Calculated properties

diniobium pentoxide (I4/mmm, No. 139) by r2SCAN => cell volume per atom 18.8 Å³/atom [measured: Nb2O5 (C2/c): volume 11.91 Å³/atom (diffraction)]
Pt3NiSi4 (Cmc21) by SevenNet-0 (machine-learned potential) => cell volume per atom 14.7 Å³/atom